C4H6N2O (Fdd2): theory against experiment

Volume. Calculations give 8.81 Å³/atom with r²SCAN+rVV10. Experiment gives 9.45 Å³/atom (293 K, diffraction).